DFT results

In3AlGa3SbAs6 [Cm] by evGW@r2SCAN => calculated band gap 0.75 eV
W2MoAl [Ama2] by r2SCAN => formation energy -0.14 eV/atom
L12 TaCo3 [Pm-3m] by PBEsol+SOC => density of states within about 0.4 eV of the Fermi level 1.097 states/eV per atom
MgAgCl3 [R-3], +4.5% biaxial strain in the (0001) plane, other dimensions held by PBEsol (remark: doubtful: two programs disagree under PBEsol) => birefringence (extraordinary less ordinary index) -0.122
Cu3AgIn [Cm], at 10 GPa by PET-OMAD-S (machine-learned potential) (remark: doubtful: it relaxed to a cell whose proportions differ from the given one's by over 8%) => volume 13.3 Å³/atom
trigonal Zr5MoN6 [P-3m1] by rMS-RPBEl => formation energy -1.34 eV/atom
monoclinic Mg2Zn2Se3S [C2] by r2SCAN => volume 23.6 Å³/atom
LiInGeF6 [P312] by r2SCAN => volume 15.1 Å³/atom
tetragonal Nb3Au2 [I4/mmm], +1.2% (001) biaxial strain by HSE06 => lowest optical phonon at the zone centre (negative if imaginary) 94.90 cm⁻¹
hexagonal K4Na2AsBi [P-6m2] by r2SCAN0 => calculated smallest direct gap 1.270 eV
RbBaP [P63/mmc] by AM05 => calculated smallest direct gap 0.894 eV
rhombohedral SrZrO3 [R3c] by LDA => calculated smallest direct gap 3.753 eV
Sn4Ge2SeS5 [Cm] by PBEsol => formation energy -0.39 eV/atom
beta-TeO3, +3% uniaxial strain parallel to [0001] by r2SCAN+D3(BJ) => lowest optical phonon at the zone centre (negative if imaginary) 219.5 cm⁻¹, mean electronic relative permittivity 4.639, long-wavelength refractive index (mean over directions) 2.154
orthorhombic SrO4Br2 [Ccce], same cell size and shape as SrO4Cl2 by rVV10 => lowest optical phonon at the zone centre (negative if imaginary) 64.56 cm⁻¹
orthorhombic MgSn2P2 [Cmc2_1] by vdW-DF3-opt2 => volume 24.5 Å³/atom
orthorhombic In5As3S2O [Pmm2] by r2SCAN => hole mass (harmonic mean over directions) 0.174 m_e, highest zone-centre vibration of the computed cell 721.8 cm⁻¹
MoNbRuCu [P2/m] by PBEsol => Poisson's ratio (Hill average) 0.343, longitudinal speed of sound in a polycrystal 5.898 km/s, transverse speed of sound in a polycrystal 2.885 km/s, elastic Debye temperature 396.7 K
2H-AgInO2 [P63/mmc] by r2SCAN => volume 14.8 Å³/atom [measured: AgInO2 (R-3m): volume = 14.63 Å³/atom (diffraction)]
TiNbCoAl5 [P4/mmm] by r2SCAN => density of states within about 0.2 eV of the Fermi level 0.529 states/eV per atom
monoclinic Ca4Si2Se7S [Pm] by PET-OMat-S (machine-learned potential) => formation energy -1.34 eV/atom
monoclinic InGaSb2Se2 [Pm] by HSE06+D3(BJ) => energy of mixing from InSbSe and GaSbSe in the Pm structure 8.612 meV/atom
rhombohedral CaPbTe2 [R-3m] by r2SCAN => electron effective mass 0.23 m_e
Ta5Pb [Cmmm] by PBEsol => density of states within about 0.2 eV of the Fermi level 0.729 states/eV per atom, shear modulus (Hill average) 65.13 GPa, Young's modulus (Hill average) 175.2 GPa, Poisson's ratio (Hill average) 0.345, longitudinal speed of sound in a polycrystal 4.062 km/s, transverse speed of sound in a polycrystal 1.975 km/s